Computed values

| Crystal | Space group | Case | Functional | Result | measured |
|---|---|---|---|---|---|
| InGaN2 | R-3m | - | GGA-PBEsol | elastic constant C33 415.8 GPa; elastic constant C44 108.6 GPa; Poisson's ratio (Hill average) 0.295; longitudinal speed of sound in a polycrystal 6.381 km/s; transverse speed of sound in a polycrystal 3.439 km/s; elastic Debye temperature 514.9 K | - |
| T2-MgAl2C2 | P-3m1 | - | GGA-PBEsol | elastic constant C33 228.2 GPa; elastic constant C44 89.23 GPa; Poisson's ratio (Hill average) 0.221; longitudinal speed of sound in a polycrystal 9.422 km/s; transverse speed of sound in a polycrystal 5.639 km/s; elastic Debye temperature 825.8 K | - |
| NaYS2 (sodium yttrium sulfide) | R-3m | - | GGA-PBEsol | elastic constant C33 68.95 GPa; elastic constant C44 26.67 GPa; Poisson's ratio (Hill average) 0.232; longitudinal speed of sound in a polycrystal 5.250 km/s; transverse speed of sound in a polycrystal 3.101 km/s; elastic Debye temperature 364.6 K | - |
| Hf2Si | I4/mcm | - | GGA-PBEsol | elastic constant C33 287.1 GPa; elastic constant C44 127.5 GPa; Poisson's ratio (Hill average) 0.216; longitudinal speed of sound in a polycrystal 4.984 km/s; transverse speed of sound in a polycrystal 2.999 km/s; elastic Debye temperature 375.8 K | - |
| ordered HgS0.5Te0.5 | R3m | - | GGA-PBEsol | elastic constant C33 80.61 GPa; elastic constant C44 11.21 GPa; Poisson's ratio (Hill average) 0.374; longitudinal speed of sound in a polycrystal 2.906 km/s; transverse speed of sound in a polycrystal 1.305 km/s; elastic Debye temperature 141.1 K | - |
| ordered Hf0.5Ti0.5N | P4/nmm | - | GGA-PBEsol | elastic constant C33 577.0 GPa; elastic constant C44 138.2 GPa; Poisson's ratio (Hill average) 0.237; longitudinal speed of sound in a polycrystal 7.120 km/s; transverse speed of sound in a polycrystal 4.177 km/s; elastic Debye temperature 629.8 K | - |
| YRu2P2 | I4/mmm | - | GGA-PBEsol | elastic constant C33 275.8 GPa; elastic constant C44 93.10 GPa; Poisson's ratio (Hill average) 0.251; longitudinal speed of sound in a polycrystal 6.522 km/s; transverse speed of sound in a polycrystal 3.761 km/s; elastic Debye temperature 501.3 K | - |
| Zr2Mo2CN | I-4m2 | - | r²SCAN | elastic constant C33 186.9 GPa; elastic constant C44 72.29 GPa; Drude plasma energy (mean over directions) 3.031 eV; Drude plasma energy (along c) 2.140 eV; resistivity times mean free path, ρλ (mean over directions) 14.95 10⁻¹⁶ Ω m²; resistivity times mean free path, ρλ (in the basal plane) 11.78 10⁻¹⁶ Ω m² | - |
| Ta2RhAl5 | P4/mmm | - | r²SCAN | elastic constant C33 245.5 GPa; elastic constant C44 95.24 GPa; Poisson's ratio (Hill average) 0.274; longitudinal speed of sound in a polycrystal 5.774 km/s; transverse speed of sound in a polycrystal 3.223 km/s; elastic Debye temperature 427.7 K | - |
| MgZnSSe | P3m1 | - | DFT-LDA | elastic constant C33 120.2 GPa; elastic constant C44 17.79 GPa; Poisson's ratio (Hill average) 0.343; longitudinal speed of sound in a polycrystal 4.969 km/s; transverse speed of sound in a polycrystal 2.427 km/s; elastic Debye temperature 291.3 K | - |
| HfNi2Si2 | I4/mmm | - | GGA-PBEsol | elastic constant C33 298.2 GPa; elastic constant C44 99.34 GPa; Poisson's ratio (Hill average) 0.310; longitudinal speed of sound in a polycrystal 5.842 km/s; transverse speed of sound in a polycrystal 3.063 km/s; elastic Debye temperature 431.2 K | - |
| β-cristobalite-type germania | I-42d | - | GGA-PBEsol | elastic constant C33 46.93 GPa; elastic constant C44 16.71 GPa; Poisson's ratio (Hill average) 0.236; longitudinal speed of sound in a polycrystal 3.700 km/s; transverse speed of sound in a polycrystal 2.175 km/s; elastic Debye temperature 284.1 K | GeO2 (amorphous): Poisson's ratio 0.21, longitudinal speed of sound 3.61 km/s (290 K), Debye temperature 307 K (from elastic constants, sound velocities); GeO2 (rutile, P42/mnm): transverse speed of sound 4.9 km/s (298 K) |
| In2GaP2As | I-4m2 | - | GGA-PBEsol | elastic constant C33 99.39 GPa; elastic constant C44 43.96 GPa; Poisson's ratio (Hill average) 0.283; Vickers hardness (empirical estimate) 5.170 GPa; longitudinal speed of sound in a polycrystal 4.779 km/s; transverse speed of sound in a polycrystal 2.631 km/s | - |
| NaInO2 | R-3m | -2.25% uniaxial strain along [0001] | GGA-PBEsol | elastic constant C33 150.6 GPa; elastic constant C44 51.73 GPa; energy relative to the unstrained cell 2.881 meV/atom; uniaxial stress, positive in tension -3.020 GPa; Poisson's ratio (Hill average) 0.254; longitudinal speed of sound in a polycrystal 5.739 km/s | - |
| wurtzite beryllium oxide | - | -1% (0001) biaxial strain | GGA-PBEsol | elastic constant C33 497.2 GPa; elastic constant C44 135.7 GPa; energy relative to the unstrained cell 2.619 meV/atom; mean in-plane stress, positive in tension -5.539 GPa; Poisson's ratio (Hill average) 0.224; longitudinal speed of sound in a polycrystal 12.01 km/s | unstrained BeO (P63mc): C33 490 GPa (from X-ray data), Poisson's ratio 0.26 (ceramic), longitudinal speed of sound 11636 m/s (ceramic, 99.5% pure, density 2.86 g/cm3, goniometric acoustic velocity); unstrained BeO (wurtzite, P63mc): C44 147.7 GPa (298 K, ultrasonic) |
| Hf2VCN2 | P3m1 | - | GGA-PBEsol | elastic constant C33 467.9 GPa; elastic constant C44 202.9 GPa; Drude plasma energy (mean over directions) 4.526 eV; Drude plasma energy (in the basal plane) 4.856 eV; Drude plasma energy (along c) 3.780 eV; resistivity times mean free path, ρλ (mean over directions) 11.57 10⁻¹⁶ Ω m² | - |
| ordered ZnS0.5Se0.5 | P-4m2 | -3% (001) biaxial strain | GGA-PBEsol | elastic constant C33 117.6 GPa; elastic constant C44 42.15 GPa; energy relative to the unstrained cell 11.61 meV/atom; mean in-plane stress, positive in tension -2.912 GPa; Poisson's ratio (Hill average) 0.332; longitudinal speed of sound in a polycrystal 4.938 km/s | - |
| InBPSb | R3m | +3% (0001) biaxial strain | GGA-PBEsol | elastic constant C33 163.4 GPa; elastic constant C44 36.92 GPa; energy relative to the unstrained cell 18.33 meV/atom; mean in-plane stress, positive in tension 4.462 GPa; Poisson's ratio (Hill average) 0.220; longitudinal speed of sound in a polycrystal 4.828 km/s | - |
| NaHF2 (sodium hydrogen difluoride) | R-3m | - | GGA-PBEsol | elastic constant C33 98.81 GPa; elastic constant C44 5.85 GPa; Poisson's ratio (Hill average) 0.361; longitudinal speed of sound in a polycrystal 4.768 km/s; transverse speed of sound in a polycrystal 2.226 km/s; elastic Debye temperature 326.7 K | - |
| Zr2HfN3 | P-3m1 | - | GGA-PBEsol | elastic constant C33 442.2 GPa; elastic constant C44 201.7 GPa; Drude plasma energy (mean over directions) 8.356 eV; Drude plasma energy (in the basal plane) 8.461 eV; Drude plasma energy (along c) 8.144 eV; resistivity times mean free path, ρλ (mean over directions) 7.194 10⁻¹⁶ Ω m² | - |
| KYS2 | R-3m | - | WC | elastic constant C33 76.96 GPa; elastic constant C44 28.65 GPa; Poisson's ratio (Hill average) 0.233; longitudinal speed of sound in a polycrystal 5.253 km/s; transverse speed of sound in a polycrystal 3.099 km/s; elastic Debye temperature 348.8 K | - |
| LiPt | P-6m2 | - | GGA-PBEsol | elastic constant C33 173.6 GPa; elastic constant C44 27.66 GPa; Poisson's ratio (Hill average) 0.307; longitudinal speed of sound in a polycrystal 4.066 km/s; transverse speed of sound in a polycrystal 2.145 km/s; elastic Debye temperature 300.1 K | - |
| CaMgGe2O6 | R-3 | - | GGA-PBEsol | elastic constant C33 175.8 GPa; elastic constant C44 33.60 GPa; Poisson's ratio (Hill average) 0.264; longitudinal speed of sound in a polycrystal 6.914 km/s; transverse speed of sound in a polycrystal 3.914 km/s; elastic Debye temperature 561.7 K | - |
| Ti2VCN2 | I4/mmm | - | r²SCAN | elastic constant C33 542.6 GPa; elastic constant C44 180.3 GPa; Drude plasma energy (mean over directions) 5.754 eV; Drude plasma energy (in the basal plane) 6.802 eV; Drude plasma energy (along c) 2.608 eV; resistivity times mean free path, ρλ (mean over directions) 8.439 10⁻¹⁶ Ω m² | - |
| ZnInGaSe4 | I-4 | - | GGA-PBEsol | elastic constant C33 55.78 GPa; elastic constant C44 26.94 GPa; highest zone-centre vibration of the computed cell 246.2 cm⁻¹; energy of mixing from ZnIn2Se4 and ZnGa2Se4 in the I-4 structure 1.452 meV/atom; Poisson's ratio (Hill average) 0.266; longitudinal speed of sound in a polycrystal 3.556 km/s | - |
| AlB2N3 | I-4m2 | - | PW91 | elastic constant C33 595.0 GPa; elastic constant C44 242.1 GPa; Poisson's ratio (Hill average) 0.196; Vickers hardness (empirical estimate) 33.56 GPa; longitudinal speed of sound in a polycrystal 13.16 km/s; transverse speed of sound in a polycrystal 8.092 km/s | - |
| Li2CuP | P63/mmc | - | GGA-PBEsol | elastic constant C33 98.95 GPa; elastic constant C44 33.91 GPa; Poisson's ratio (Hill average) 0.201; longitudinal speed of sound in a polycrystal 6.196 km/s; transverse speed of sound in a polycrystal 3.789 km/s; elastic Debye temperature 527.9 K | - |
| delafossite copper gallium oxide | - | external pressure of 20 GPa | GGA-PBEsol | elastic constant C33 690.7 GPa; elastic constant C44 14.36 GPa; Poisson's ratio (Hill average) 0.394 | - |
| HfZrTiN3 | I4mm | - | GGA-PBEsol | elastic constant C33 548.1 GPa; elastic constant C44 130.1 GPa; Drude plasma energy (mean over directions) 7.010 eV; Drude plasma energy (in the basal plane) 8.006 eV; Drude plasma energy (along c) 4.386 eV; resistivity times mean free path, ρλ (mean over directions) 7.979 10⁻¹⁶ Ω m² | - |
| B2NP | P-4m2 | - | GGA-PBEsol | elastic constant C33 504.8 GPa; elastic constant C44 249.0 GPa; Poisson's ratio (Hill average) 0.146; Vickers hardness (empirical estimate) 32.42 GPa; longitudinal speed of sound in a polycrystal 12.70 km/s; transverse speed of sound in a polycrystal 8.176 km/s | - |
| scheelite-type BaMoO4 | I41/a | - | GGA-PBEsol | elastic constant C33 84.03 GPa; elastic constant C44 27.90 GPa; Poisson's ratio (Hill average) 0.325; longitudinal speed of sound in a polycrystal 4.389 km/s; transverse speed of sound in a polycrystal 2.237 km/s; elastic Debye temperature 294.1 K | Debye temperature 295 K (calorimetric, relaxation calorimetry at very low temperatures) |
| CaGaGeH | P3m1 | - | GGA-PBEsol | elastic constant C33 70.93 GPa; elastic constant C44 39.53 GPa; Poisson's ratio (Hill average) 0.195; longitudinal speed of sound in a polycrystal 5.039 km/s; transverse speed of sound in a polycrystal 3.103 km/s; elastic Debye temperature 396.6 K | - |